Calculated properties

HSE06@PBE predicts that the (11-20) surface plane of MgCd2SeTe2 [#156] (6.7-Å-thick slab) has a calculated minimum direct band gap of 2.509 eV. DFT (r2SCAN) predicts that In3Ga2P4As [#44] has a calculated minimum direct band gap of 1.024 eV. In the lab, bulk SiO2 (P42/mnm) shows an optical gap of 8.75 eV (single crystal, 290 K, optical absorption threshold). HSE06@PBE gives the (0001) surface of α-quartz SiO2 [P3221] (18.4 Å film) a calculated minimum direct band gap of 5.586 eV. HSE06@PBE predicts that the (001) surface of Y2HfO5 [Cmcm] (5.4 Å film) has a calculated minimum direct band gap of 4.237 eV. PBE+D4 gives AlCl3 [#12] a calculated minimum direct band gap of 5.132 eV. HSEsol predicts that a nanosheet of MoSeTe [#186] (number of layers: 1) has a calculated minimum direct band gap of 1.860 eV. In the lab, bulk Bi2O3 (β, tetragonal, P-421c) shows a band gap of 2.58 eV. PBE+D4 predicts that the (010) surface plane of bismite (Bi2O3) (8.1-Å-thick slab) has a calculated minimum direct band gap of 2.654 eV. r²SCAN+rVV10 predicts that a nanosheet of WMoO6 [#31] (thickness of 3 layers) has a calculated minimum direct band gap of 2.606 eV.